Compound	Symmetry	Case	Method	Remark	Result	experimental value
CsCuC2	P4/mmm	-	SevenNet-l3i5 (machine-learned potential)	-	VRH shear modulus G 16.43 GPa; VRH Young's modulus 41.79 GPa; elastic stiffness coefficient c11 35.38 GPa; elastic stiffness coefficient c12 16.89 GPa; elastic stiffness coefficient c13 -1.26 GPa; elastic stiffness coefficient c33 239.5 GPa	-
LuCo₂B₂	No. 70	-	SevenNet-l3i5 (machine-learned potential)	without LO-TO splitting	ω_max(Γ) 711 1/cm	-
Cd₄Hg₂STe₅	No. 156	+1% (0001) biaxial strain	r2SCAN	doubtful: the gap is so narrow that the bands may be crossed or inverted	calculated smallest valence-to-conduction band gap at the same k-point 0.091 eV	-
hexagonal InFeO₃	-	P = 12 GPa	PBEsol	not the ground state; doubtful; without LO-TO splitting	ω_max(Γ) 737 1/cm	-
Ti2CSn	R-3m	-	optB86b-vdW	-	cell volume per atom 15.0 Å3/atom	-
TiIrZn₂	No. 216	-	PET-MAD-S 1.6 (machine-learned potential)	-	cell volume per atom 14.4 Å3/atom	-
RbNaZn₂As₂	No. 164	-	GW (G0W0@HSE06)	-	calculated smallest valence-to-conduction band gap at the same k-point 1.313 eV	-
HfZr₂S₆	No. 12	-	MACE-MPA-0+D3(BJ) (machine-learned potential)	-	VRH shear modulus G 24.85 GPa; VRH Young's modulus 63.64 GPa; VRH Poisson's ratio 0.280	-
L12 Mn₃Ge	No. 221	-	LDA	-	total magnetic moment per atom 1.73 μ_B/atom	Mn3Ge (D0_22, I4/mmm): saturation moment per atom 0.23 μB (298 K, composition Mn3.4Ge)
SrPtO₃	No. 74	+2% (100) biaxial strain	HSE06	without LO-TO splitting	ω_max(Γ) 687 1/cm	-
RbCsI₂Se₆	No. 6	-	LAK	doubtful	hole conductivity effective mass (directional harmonic mean) 1.091 mₑ	-
ScCoIr₂B₂	No. 66	+1% (010) biaxial strain	HSE03	-	density of states within about 0.4 eV of the Fermi energy 0.284 states/eV per atom; energy relative to the unstrained structure 3.518 meV per atom; mean in-plane stress σ_∥ (positive = tensile) 4.713 GPa	-
Hf₃CN₂	No. 71	at the lattice parameters of Hf₃BN₂	PBEsol	-	minimum optical phonon frequency ω_min at the Γ point (imaginary modes negative) 126.8 1/cm	-
RuSi	No. 62	-	HSE06	-	cell volume per atom 13.2 Å3/atom	-
SrCaNCl	No. 160	-	PBEsol	-	VRH shear modulus G 35.70 GPa; VRH Young's modulus 88.89 GPa; elastic stiffness coefficient c11 113.9 GPa; elastic stiffness coefficient c12 35.34 GPa; elastic stiffness coefficient c13 30.55 GPa	-
Sc2Au3In2	R-3m	-	HSE06	-	E_f -0.57 eV per atom	-
Be₂Si₂PBi₃	No. 5	-	r2SCAN-L	-	E_f 0.16 eV per atom	-
AgPt₃	No. 47	-	r2SCAN	-	E_f 0.02 eV per atom	-
Cu₃Ni₃Sn₂	No. 69	-	r2SCAN	-	density of states within about 0.4 eV of the Fermi energy 0.498 states/eV per atom; ω_max(Γ) of the simulation cell 248.0 1/cm	-
Lu₂AgP₂O	No. 12	-	r2SCAN+D3(BJ)-ATM	-	E_f -1.77 eV per atom	-
In₂SnGeTe₄	No. 10	-	mBEEF	-	calculated energy gap 0.00 eV	-
La₂Cu₂Zn	No. 71	-	PBEsol	-	longitudinal wave velocity of the polycrystalline aggregate 3.466 km s⁻¹; polycrystalline transverse sound velocity 1.566 km s⁻¹; Debye temperature (elastic) 190.8 K	-
SrCu2GaSn	Imm2	-	r2SCAN	-	density of states within about 0.2 eV of the Fermi energy 0.457 states/eV per atom; VRH shear modulus G 31.51 GPa; VRH Young's modulus 81.81 GPa; VRH Poisson's ratio 0.298; longitudinal wave velocity of the polycrystalline aggregate 4.087 km s⁻¹; polycrystalline transverse sound velocity 2.192 km s⁻¹	-
Li₃VO₄	No. 121	-	LDA+U	-	cell volume per atom 10.0 Å3/atom	Li3VO4 (Pmn21): volume 10.65 Å³/atom (diffraction)